Crystal; Symmetry; Case; Functional; Remark; Highest optical phonon frequency at Γ [cm⁻¹]; lab value
PtHfSi; F-43m; at the lattice parameters of TiPtSi; GGA-PBEsol; without LO-TO splitting; 317; -
monoclinic nickel diphosphide; -; under biaxial strain of +1.6% in the (100) plane; GGA-PBEsol; without LO-TO splitting; 433; -
zirconium nitride (ZrN); P6_3/mmc; +0.5% [0001] uniaxial strain; r²SCAN; without LO-TO splitting; 613; -
B11 AgZr; P4/nmm; -; r²SCAN; without LO-TO splitting; 212; -
ReNi4; I4/m; -; MACE-MPA-0 (machine-learned potential); without LO-TO splitting; 263; -
BiAuSe2; P3m1; -; PET-OMat-S (machine-learned potential); without LO-TO splitting; 166; -
L12 PtNi3; -; -; EAM (force field); without LO-TO splitting; 287; -
Zn3MgO4; Cm; -; rigid-ion Morse (force field); without LO-TO splitting; 651; -
NbTaN; P4/nmm; -; GGA-PBEsol; without LO-TO splitting; 591; -
LiAgCl2; R-3m; -1% [0001] uniaxial strain; PBE+D3; without LO-TO splitting; 315; -
SnSeTe; -; two-dimensional crystal; LDA; without LO-TO splitting; 230; -
CuPt-ordered Ga2PAs; -; under biaxial strain of +2.25% in the (0001) plane; RPBE; without LO-TO splitting; 331; -
hexagonal close-packed titanium; -; -; PET-MAD-S 1.6 (machine-learned potential); without LO-TO splitting; 191; -
TaTi2HfO8; Imm2; -; MACE-MPA-0 (machine-learned potential); without LO-TO splitting; 728; -
EuTlSSe; R3m; -; MACE-MPA-0 (machine-learned potential); without LO-TO splitting; 177; -
strontium titanate (SrTiO3); R3m; -; GGA-PBEsol; without LO-TO splitting; 548; SrTiO3 (cubic perovskite, Pm-3m): highest zone-centre phonon = 546 cm⁻¹ (earlier experimental reports)
LuGa2AlO6; R3; -; MACE-MPA-0 (machine-learned potential); without LO-TO splitting; 663; -
NiAg3; Pmm2; -; PET-OMat-S (machine-learned potential); without LO-TO splitting; 191; -
GeSi3; P-4m2; under biaxial strain of -4.5% in the (001) plane; GGA-PBE; without LO-TO splitting; 501; Si0.75Ge0.25 (diamond-type random alloy, Fd-3m): highest zone-centre phonon = 502 cm⁻¹ (film, 300 K, Raman scattering)
aluminum niobate (AlNbO4); Pbcn; under biaxial strain of +1.2% in the (001) plane; GGA-PBEsol; without LO-TO splitting; 825; -
CoFeB; Amm2; -; PET-OMat-S (machine-learned potential); without LO-TO splitting; 532; -
BiBaLi; P-62m; -1% [0001] uniaxial strain; SevenNet-0 (machine-learned potential); without LO-TO splitting; 197; -
thallium gallium telluride (TlGaTe2); -; two-dimensional crystal; PET-OMAD-S (machine-learned potential); without LO-TO splitting; 223; -
In4SbP3; P-43m; -; GFN1-xTB (tight binding); without LO-TO splitting; 326; -